{"compound": "alpha-cristobalite GeO2 (001)", "space_group": "P41212, tetragonal", "system": "thickness t = 9.1 Å", "method": "HSE06@PBE", "calculated energy gap [eV]": 3.87, "lab value": "bulk GeO2 (rutile, P42/mnm): band gap 4.68 eV (10 K, optical absorption)"}
{"compound": "Ta2Si", "space_group": "I4/mcm", "system": "(101) surface, 7.7 Å film", "method": "DFT (LDA)", "calculated energy gap [eV]": 0.00, "lab value": "bulk Ta2Si (I4/mcm): band gap 0 eV (metallic, no gap)"}
{"compound": "Pb4S3O", "system": "two-dimensional crystal", "method": "DFT (PBEsol)", "calculated energy gap [eV]": 0.81}
{"compound": "monoclinic HgZn5Te6", "space_group": "Cm, monoclinic", "method": "HSE06@PBE", "calculated energy gap [eV]": 1.64}
{"compound": "ZrSnS4", "space_group": "P2/m", "system": "sheet, 2 layers", "method": "B3LYP", "calculated energy gap [eV]": 1.44}
{"compound": "monoclinic Si3GeC2", "space_group": "Pm, monoclinic", "method": "PW91", "calculated energy gap [eV]": 0.00}
{"compound": "monoclinic Ge2SSe", "space_group": "Pm, monoclinic", "system": "two-dimensional crystal, 2L", "method": "rev-vdW-DF2", "calculated energy gap [eV]": 1.19, "lab value": "bulk Ge2SSe (alloy, Pnma): band gap 1.28 eV (optical absorption)"}
{"compound": "rhombohedral TaSeS", "space_group": "R3m, rhombohedral", "method": "PBE+D3(BJ)", "calculated energy gap [eV]": 0.00, "lab value": "TaSeS (1T, P-3m1): band gap 0 eV (a metal, no gap)"}
{"compound": "wolframite-type ScTaO4", "method": "hybrid DFT (HSE06)", "calculated energy gap [eV]": 5.71}
{"compound": "CrTe", "system": "film with its surfaces parallel to the (10-10) planes, roughly 10 Å in thickness, outermost Te sites occupied by Se", "method": "hybrid DFT (HSE06)", "calculated energy gap [eV]": 0.00}
{"compound": "rhombohedral CdPTe3", "space_group": "R-3, rhombohedral", "system": "two-dimensional crystal, layer number N = 1", "method": "HSE06@PBE", "calculated energy gap [eV]": 1.41}
{"compound": "orthorhombic In2GaP3", "space_group": "Imm2, orthorhombic", "method": "HSE06@PBE", "calculated energy gap [eV]": 1.78}